{"compound": "MoSSe", "system": "sheet, double layer, interlayer rotation 180°, S at the Mo top site", "method": "HSEsol", "remark": "doubtful", "ionisation energy [eV]": 4.94}
{"compound": "hexagonal WMoS4", "space_group": "P-6m2, no. 187", "method": "rev-vdW-DF2", "V/N [Å^3/atom]": 18.1}
{"compound": "orthorhombic HfZr3C2N2", "space_group": "Pmm2, no. 25", "system": "superlattice with a 2 + 2 repeat", "method": "DFT (r2SCAN)", "C–neighbour distance averaged over the 6 closest atoms [Å]": 2.308}
{"compound": "InTe", "system": "sheet, bilayer, 0° twist, Te atop Te", "method": "PBE+D3(BJ)", "bilayer E_bind per unit area [J m⁻²]": 0.176}
{"compound": "InGaS2", "system": "sheet, two layers, turned 180°, S over In", "method": "r²SCAN+D3(BJ)", "remark": "doubtful", "E_vac − E_CBM [eV]": 4.75}
{"compound": "face-centered cubic Pb", "method": "DFT-LDA", "polarization-averaged intraband plasma energy [eV]": 8.850, "direction-averaged ρλ [10⁻¹⁶ Ω m²]": 8.569, "experiment": "plasma energy = 7.36 eV (Drude fit by eye to infrared optical constants)"}
{"compound": "trigonal AlInB2N4", "space_group": "P3m1, no. 156", "system": "superlattice with a 1 + 1 repeat", "method": "MACE-MPA-0 (machine-learned potential)", "stiffness matrix element C44 [GPa]": 81.07}
{"compound": "monoclinic HfTiTa2N4", "space_group": "P2/m, no. 10", "method": "SevenNet-0 (machine-learned potential)", "compression modulus [GPa]": 303}
{"compound": "tetragonal TiWAl2Co2", "space_group": "P-4m2, no. 115", "system": "superlattice with a 2 + 2 repeat", "method": "DFT (PBEsol)", "calculated E_gap [eV]": 0.00}
{"compound": "TaNbCN", "space_group": "Pmm2", "system": "1 + 1 superlattice", "method": "DFT (PBE)", "crystallographic density Dx [g cm⁻³]": 11.07, "average nearest-neighbor distance ⟨dNN⟩ [Å]": 2.248, "unit-cell parameter a [Å]": 2.873, "lattice constant b [Å]": 3.013, "lattice parameter c [Å]": 5.193, "Nb–neighbour distance averaged over the 6 closest atoms [Å]": 2.255}
{"compound": "cubic Be4CuMg", "space_group": "F-43m, no. 216", "method": "DFT (PBEsol)", "density of states within about 0.4 eV of the Fermi energy [states/eV per atom]": 0.213}
{"compound": "tetragonal Y2TaNbO8", "space_group": "P-4m2, no. 115", "system": "superlattice with a 2 + 2 repeat", "method": "DFT (PBE)", "crystallographic density Dx [g cm⁻³]": 5.360, "average nearest-neighbor distance ⟨dNN⟩ [Å]": 2.026, "unit-cell parameter a [Å]": 4.020, "lattice parameter c [Å]": 22.23, "Nb–neighbour distance averaged over the 6 closest atoms [Å]": 2.011, "Ta–neighbour distance averaged over the 6 closest atoms [Å]": 2.013}
{"compound": "rhombohedral LaYCF", "space_group": "R-3m, no. 166", "system": "superlattice with a 2 + 2 repeat", "method": "PET-MAD-S 1.6 (machine-learned potential)", "compression modulus [GPa]": 73}
{"compound": "InS", "system": "sheet", "method": "r²SCAN+D3(BJ)", "E_vac − E_CBM [eV]": 4.41}
{"compound": "CoNiCu", "space_group": "Imm2", "method": "DFT (PBEsol)", "V/N [Å^3/atom]": 10.7}
{"compound": "monoclinic Mg2CdZnSe2S2", "space_group": "Cm, no. 8", "system": "superlattice with a 4 + 4 repeat", "method": "DFT (r2SCAN)", "reciprocal of the direction-averaged inverse hole effective mass [m_0]": 0.634}